Simulation summary

monoclinic Co3GaAl2Zn [C2/m, #12] by GGA-PBEsol -> average volume per atom 12.6 Å³ per atom
monoclinic Ba2Ca2Sn2AsP3 [Cm, #8] by r²SCAN -> average volume per atom 29.1 Å³ per atom
triclinic MgZn3Ga2P2N8 [P1, #1] by r2SCAN+D3(BJ)-ATM -> average volume per atom 10.6 Å³ per atom
LiO [P-6m2] by r²SCAN -> average volume per atom 8.1 Å³ per atom; vs measured: LiO (P63/mmc): volume 8.47 Å³/atom (diffraction)
trigonal NaLiBe2As2 [P-3m1, #164] by r²SCAN -> average volume per atom 17.1 Å³ per atom
monoclinic Co4Ni5Cu [Cm, #8] by r²SCAN -> average volume per atom 10.7 Å³ per atom
TaNi2 [Fmmm] by HSE -> average volume per atom 12.9 Å³ per atom; vs measured: TaNi2 (I4/mmm): volume 13.11 Å³/atom (diffraction)
trigonal PbCdSnS3 [P3m1, #156] by r²SCAN -> average volume per atom 23.8 Å³ per atom
orthorhombic AgInTeS [I212121, #24] by PET-MAD-S 1.6 (machine-learned potential) -> average volume per atom 28.8 Å³ per atom
pyrochlore lutetium dititanate by MACE-MPA-0 (machine-learned potential) -> average volume per atom 11.5 Å³ per atom
cubic TiMo2Al [F-43m, #216] by PET-OMat-S (machine-learned potential) -> average volume per atom 15.7 Å³ per atom
Mo3Cr [P4/mmm] by GGA-PBEsol -> average volume per atom 14.4 Å³ per atom
orthorhombic CaTi2In3Ga [Fmm2, #42] by SCAN+rVV10 -> average volume per atom 20.6 Å³ per atom
tetragonal WMo8 [I4/mmm, #139] by GGA-PBEsol -> average volume per atom 15.4 Å³ per atom
Ta10W8CoRu [I4/mmm] by r2SCAN+rVV10 -> average volume per atom 16.3 Å³ per atom
monoclinic Ag2HgSiSeTe3 [Cm, #8] by HSE -> average volume per atom 30.2 Å³ per atom